Computed values

[GGA-PBEsol] rhombohedral CsBrF2 (#166) (remark: doubtful): hole effective mass m_h* harmonically averaged over directions = 3.289 m₀
[LDA] rhombohedral Al4Pt2Ru (#166), +2% uniaxial strain along [0001], other dimensions held: average DOS within approximately ±0.2 eV of the Fermi level = 0.260 states/eV per atom
[r²SCAN] hexagonal AuAgNb (#194) (remark: without LO-TO splitting): highest optical phonon frequency at Γ = 203 cm^-1
[BLYP] HfSiO4 (P-421m): cell volume per atom = 10.6 Å3/atom; vs experiment: HfSiO4 (I41/amd): volume 10.73 Å³/atom (diffraction)
[TASK] rhombohedral ScCsSe2 (#166), on the lattice of CsScS2: calculated minimum vertical band gap = 2.917 eV
[rVV10] In4GaP5 (R3m): hole effective mass m_h* harmonically averaged over directions = 0.108 m₀
[BEEF-vdW] tetragonal Cu2KSbSe4 (#121): ΔH_f = -0.34 eV per atom
[GGA-PBEsol] δ-SnAu (#194), +2.4% biaxial strain in the (0001) plane: calculated energy band gap = 0.00 eV; vs experiment: unstrained SnAu (B8_1, P63/mmc): band gap 0 eV (a metal, no gap)
[PET-OMAD-S (machine-learned potential)] zinc-blende GaSb (#216), +1.2% shear strain between [001] and [110]: strain energy = 0.446 meV atom⁻¹, shearing stress (τ) = 0.419 GPa
[GGA-PBEsol] elpasolite InNaK2F6: calculated energy band gap = 5.38 eV
[r²SCAN] cubic SnPdAu (#216), on the lattice of AuInSn: average DOS within approximately ±0.2 eV of the Fermi level = 0.538 states/eV per atom, avg. Fermi velocity v_F = 7.956 10⁵ m/s
[r²SCAN] orthorhombic Sr2OI2 (#72), -1% biaxial strain in the (100) plane: strain energy = 0.794 meV atom⁻¹, mean in-plane stress (negative in compression) = -0.389 GPa
[r²SCAN] NaLa2TaS6 (R3): density = 4.487 g/cm3, ⟨d_NN⟩ = 2.559 angstrom, a = 6.990 angstrom, lattice parameter c = 17.69 angstrom, mean nearest-neighbour (NN) separation for sulfur = 2.459 angstrom
[WC] L12 SnNi3: average DOS within approximately ±0.2 eV of the Fermi level = 0.699 states/eV per atom, avg. Fermi velocity v_F = 1.469 10⁵ m/s
[r2SCAN+D3(BJ)] tetragonal NOClF4 (#108) (remark: doubtful): lattice parameter c = 10.74 angstrom
[PET-OMat-S (machine-learned potential)] tetragonal WMo5 (#123): ΔH_f = 0.00 eV per atom
[HISS+SOC] trigonal Zn2BaSi2 (#164): average DOS within approximately ±0.2 eV of the Fermi level = 0.494 states/eV per atom
[MACE-MPA-0 (machine-learned potential)] YGa (Cmcm): softest optical mode frequency at q = 0 (negative if unstable) = 81.65 cm^-1
[GGA-PBEsol] orthorhombic Bi2Mn (#58), on the lattice of MnSb2: softest optical mode frequency at q = 0 (negative if unstable) = 61.30 cm^-1
[r2SCAN+SOC] tetragonal MoHf3N4 (#139) (remark: doubtful: it includes the strain energy of another functional's geometry): ΔH_f = -1.48 eV per atom
[r²SCAN] monoclinic Ti4PAsBiSb (#10), -3% biaxial strain in the (001) plane: a = 6.289 angstrom, b-axis lattice constant = 3.578 angstrom, lattice parameter c = 6.943 angstrom, density = 6.994 g/cm3, ⟨d_NN⟩ = 2.526 angstrom, min. P–1NN distance = 2.371 angstrom
[HSE] hexagonal LiLaO2 (#194): cell volume per atom = 17.7 Å3/atom
[GGA-PBEsol] rhombohedral SnIn2CdO6 (#146) (remark: without LO-TO splitting): highest optical phonon frequency at Γ = 597 cm^-1
[GGA-PBEsol] monoclinic AlIn2PAs2 (#8) (remark: doubtful): one-third of the trace of the high-frequency dielectric tensor = 11.83, long-wavelength index of refraction (isotropic average) = 3.439
[AM05] rhombohedral CoCr3Nb2 (#166) (remark: doubtful: it includes the strain energy of another functional's geometry): ΔH_f = -0.06 eV per atom
[MACE-MPA-0 (machine-learned potential)] orthorhombic Al4PtRu3 (#47): isotropic shear modulus μ (Hill approximation) = 121.9 GPa, E_VRH = 307.1 GPa, Poisson's ratio (Hill) = 0.260, polycrystalline longitudinal elastic wave velocity v_l = 6.396 km/s, polycrystalline transverse sound velocity = 3.642 km/s, elastic-constant Debye temperature T_D = 503.8 K
[AM05] orthorhombic RbHS (#63): total (electronic + ionic) dielectric constant = 7.2
[GGA-PBEsol] monoclinic SnAg4Sb (#12): calculated energy band gap = 0.00 eV
[HSE12s] rhombohedral In3B4P4As3 (#160): cell volume per atom = 17.3 Å3/atom
[HSE] Li2PtH6 (Fm-3m), +2.4% biaxial strain in the (001) plane: calculated minimum vertical band gap = 5.540 eV
[LDA] monoclinic TaLi3O4 (#12): cell volume per atom = 8.9 Å3/atom; vs experiment: TaLi3O4 (C2/c): volume 9.39 Å³/atom (diffraction)
[PET-OMat-S+D3(BJ) (machine-learned potential)] 4H-GaSe, -2% uniaxial strain along [1-100]: cell volume per atom = 24.2 Å3/atom; vs experiment: unstrained GaSe (P63mc): volume 24.41 Å³/atom (diffraction)